DFT results

- yttrium scandium niobium carbide (YScNb<sub>3</sub>C<sub>4</sub>) (Cm, #8), -2.4% biaxial strain in the (001) plane: DFT-r2SCAN longest Sc–neighbour distance in the first coordination sphere 2.466 angstrom, ε<sub>zz</sub> (z normal to the (001) plane) 1.413 %
- lanthanum iron cobalt oxide (La<sub>2</sub>FeCoO<sub>6</sub>) (R-3, #148): LDA+U maximum site-projected spin moment 4.071 Bohr magnetons
- Y2V2O7 (Fd-3m), at 6 GPa: DFT-PBEsol (remark: doubtful) DOS near E<sub>F</sub> (about ±0.4 eV) 0.474 states/eV per atom
- Cs2CdZnF6 (I4/mmm): DFT-HSE06 unit cell dimension a 6.186 angstrom, unit cell dimension c 8.748 angstrom, D<sub>calc</sub> 5.531 g/cm3, mean nearest-neighbour distance 2.311 angstrom
- titanium antimonide (Ti<sub>3</sub>Sb) (Cmcm, #63): r2SCAN+rVV10 volume 17.4 Å^3/atom; vs observed: Ti3Sb (Pm-3n): volume = 17.76 Å³/atom (diffraction)
- magnesium mercury beryllium telluride (MgHg<sub>2</sub>Be<sub>2</sub>Te<sub>5</sub>) (Imm2, #44): r2SCANh calculated E<sub>g</sub> (direct) 1.434 eV
- Cd<sub>3</sub>Pb<sub>2</sub>Se<sub>3</sub>TeS (Cm, #8): GLLB-SC hole effective mass (harmonic mean over directions) 0.683 m0
- intermetallic CoPt<sub>2</sub> (I4<sub>1</sub>/amd, #141), no spin: optPBE-vdW (remark: doubtful: it includes the strain energy of another functional's geometry) E − E(FM start) 418.2 meV per Co atom